{"compound": "cubic AlN", "space_group": "F-43m, no. 216", "system": "lattice parameters set to GaN values", "method": "DFT (r2SCAN)", "computed smallest direct gap [eV]": 3.885, "observed": "AlN (F-43m): smallest direct gap = 5.93 eV (film, spectroscopic ellipsometry)"}
{"compound": "orthorhombic ordered Hf0.25Zr0.75S2", "space_group": "Amm2, no. 38", "method": "HSE06@PBE", "computed smallest direct gap [eV]": 2.021}
{"compound": "MgZn2O3", "space_group": "P3m1", "system": "+1.5% biaxial strain in the (0001) plane, other dimensions held", "method": "DFT (PBE)", "computed smallest direct gap [eV]": 1.167, "observed": "MgZn2O3 (alloy, P63mc): band gap = 3.99 eV (film, optical transmission)"}
{"compound": "tetragonal NaMgAs", "space_group": "P4/nmm, no. 129", "system": "P = 1 GPa", "method": "HSE06@PBE", "computed smallest direct gap [eV]": 1.866}